* Heusler TiCo2Sn, under 1.5 GPa pressure: DFT-PBE lattice constant a 6.069 Å, density 8.451 g/cm³, mean distance to the nearest neighbour 2.628 Å, shortest distance from Ti to its first shell of neighbours 2.628 Å, longest distance from Ti to its first shell of neighbours 2.628 Å, change in volume -0.887 %; vs observed: TiCo2Sn (AlCu2Mn type, Fm-3m) at ambient pressure: density 8.49 g/cm³ (X-ray density); TiCo2Sn (L2_1 full Heusler, Fm-3m) at ambient pressure: a = 6.07 Å
* ZrTiSi4 (Amm2): DFT (LDA) lattice constant a 3.591 Å, lattice constant b 3.572 Å, lattice constant c 13.95 Å, density 4.666 g/cm³, mean distance to the nearest neighbour 2.514 Å, shortest distance from Si to its first shell of neighbours 2.387 Å
* monoclinic MoSeTe (P21/m): PBE+D3(BJ) lattice constant a 6.290 Å, lattice constant b 3.284 Å, lattice constant c 13.15 Å, density 7.497 g/cm³, mean distance to the nearest neighbour 2.603 Å, β of the conventional cell 99.32 °
* orthorhombic RuMnO4 (Pmmm): DFT-PBEsol lattice constant a 2.975 Å, lattice constant b 6.263 Å, lattice constant c 6.281 Å, density 6.245 g/cm³, mean distance to the nearest neighbour 1.902 Å, shortest distance from Ru to its first shell of neighbours 1.901 Å
* orthorhombic SiO2 (Ima2), +0.75% axial strain in the [100] direction: DFT-PBEsol lattice constant a 9.903 Å, lattice constant b 8.590 Å, lattice constant c 5.141 Å, density 1.825 g/cm³, mean distance to the nearest neighbour 1.616 Å, shortest distance from O to its first shell of neighbours 1.609 Å; vs observed: unstrained SiO2 (phase not stated): density 2.66 g/cm³ (298 K)
* IrPt (P-3m1): DFT-PBEsol lattice constant a 2.729 Å, lattice constant c 18.15 Å, density 21.98 g/cm³, mean distance to the nearest neighbour 2.704 Å
* trigonal SnSi3 (P3m1), -0.8% axial strain in the [11-20] direction: DFT (LDA) lattice constant a 3.995 Å, lattice constant c 6.635 Å, density 3.696 g/cm³, mean distance to the nearest neighbour 2.402 Å, shortest distance from Si to its first shell of neighbours 2.348 Å, longest distance from Si to its first shell of neighbours 2.578 Å
* tetragonal BaMn2As2 (I4/mmm), (001)-plane biaxial strain: +0.5%: DFT-PBEsol lattice constant a 4.030 Å, lattice constant c 12.96 Å, density 6.265 g/cm³, mean distance to the nearest neighbour 2.641 Å, shortest distance from Mn to its first shell of neighbours 2.453 Å, longest distance from Mn to its first shell of neighbours 2.453 Å; vs observed: unstrained BaMn2As2 (tetragonal ThCr2Si2-type, I4/mmm): a = 4.168, c = 13.468 Å (300 K, neutron powder diffraction)
* CaBe2Ge2-type SrPt2As2: DFT-PBE lattice constant a 4.544 Å, lattice constant c 9.953 Å, density 10.14 g/cm³, mean distance to the nearest neighbour 2.714 Å
* orthorhombic TiGeO4 (Pmmm), +1% axial strain in the [100] direction: DFT-PBE lattice constant a 2.958 Å, lattice constant b 6.458 Å, lattice constant c 6.464 Å, density 4.963 g/cm³, mean distance to the nearest neighbour 1.937 Å, shortest distance from Ge to its first shell of neighbours 1.922 Å
* half-Heusler MgAuSn (F-43m): DFT-PBEsol lattice constant a 6.419 Å, density 8.538 g/cm³, mean distance to the nearest neighbour 2.780 Å, shortest distance from Sn to its first shell of neighbours 2.780 Å, longest distance from Sn to its first shell of neighbours 2.780 Å; vs observed: a = 6.41 Å (diffraction)
* Sc7CCl12 (R-3), at 8 GPa: DFT-PBE lattice constant a 12.45 Å, lattice constant c 8.416 Å, density 3.317 g/cm³, mean distance to the nearest neighbour 2.404 Å, mean distance from the Sc site to its 6 nearest neighbours 2.486 Å